First-principles data

Task: estimate the r2SCAN result for NaBiTi2O6 (BNT) in R3.
Answer: volume 11.7 Å³ per atom

Q: What does PBEsol give for LiCr3O8 in Pnnm (+2% axial strain in the [001] direction) (remark: not the ground state)?
A: The volume is 11.6 Å³ per atom.

Q: What does PBEsol give for GeSi2O6 in C222?
A: The volume is 14.6 Å³ per atom.

Task: estimate the AM05 result for matlockite-type BaFCl in P4/nmm (-0.5% uniaxial strain along [110]).
Answer: volume 23.5 Å³ per atom
Experimentally, unstrained BaFCl (P4/nmm) has a volume of 23.25 Å³/atom (diffraction).

Q: What does PBE give for BiTe (bismuth monotelluride) in R-3m (+1% biaxial strain parallel to (0001))?
A: The volume is 33.9 Å³ per atom.
Measurements on unstrained BiTe (P-3m1) find a volume of 33.94 Å³/atom (diffraction).

Q: What does GFN1-xTB (tight binding) give for beta-elemental tin (under 1 GPa)?
A: The volume is 22.1 Å³ per atom.
When Sn (I41/amd) at ambient pressure is measured, the volume is 27.06 Å³/atom (298 K, diffraction).

Q: What does SevenNet-l3i5 (machine-learned potential) give for FeAlN2O8 in C2?
A: The volume is 10.9 Å³ per atom.

Q: What does LDA give for WZrS2Te2 in P-6m2?
A: The volume is 21.3 Å³ per atom.

Q: What does LDA give for ordered MoSe0.25Te1.75 in P3m1 (+1% biaxial strain parallel to (0001))?
A: The volume is 24.1 Å³ per atom.

Task: estimate the rigid-ion Morse (force field) result for TiGeO4 in P-4m2 (at 4 GPa).
Answer: volume 10.7 Å³ per atom

Task: estimate the r2SCAN result for Au4NF in P-43m (under 5 GPa).
Answer: volume 17.8 Å³ per atom

Task: estimate the r2SCAN result for Cd5ZnO6 in P-3m1.
Answer: volume 12.6 Å³ per atom